Calculated properties

DFT-PBE predicts that Ta5NbSb2 (space group No. 115) (+2% biaxial strain in the (001) plane) has a density of states within about 0.2 eV of the Fermi level of 0.421 states/eV per atom, an energy relative to the unstrained cell of 17.29 meV/atom and a mean in-plane stress, positive in tension of 7.258 GPa.

DFT-r2SCAN gives HfTi3O8 (space group No. 12) (remark: doubtful: it includes the strain energy of another functional's geometry) an energy of formation of -3.41 eV/atom.

DFT-PBE gives Ge3Sn (space group No. 10) a lowest optical phonon at the zone centre (negative if imaginary) of 37.08 cm⁻¹.

DFT-PBEsol predicts that TaSiC2 (space group No. 156) has a density of states within about 0.2 eV of the Fermi level of 0.282 states/eV per atom, a shear modulus (Hill average) of 91.82 GPa, a Young's modulus (Hill average) of 241.1 GPa, an elastic constant C11 of 380.6 GPa, an elastic constant C12 of 112.8 GPa and an elastic constant C13 of 135.1 GPa.

PBE+D3(BJ) gives Ga2AlP2N (space group No. 156) (-0.5% biaxial strain in the (11-20) plane) an energy relative to the unstrained cell of 0.542 meV/atom and a mean in-plane stress, positive in tension of -0.992 GPa.

PET-OMAD-S+D3(BJ) (machine-learned potential) gives rhombohedral WS2 (-3% biaxial strain in the (0001) plane) a volume of 15.7 Å³/atom. When unstrained WS2 (R3m) is measured, the volume is 17.74 Å³/atom (diffraction).

DFT-PBEsol gives a two-dimensional crystal of MoSSe (+1.2% biaxial strain in its plane) an electron affinity of 4.09 eV.

DFT-r2SCAN gives Mn2BiAsO6 (space group No. 36) a net moment of 0.00 μB/atom.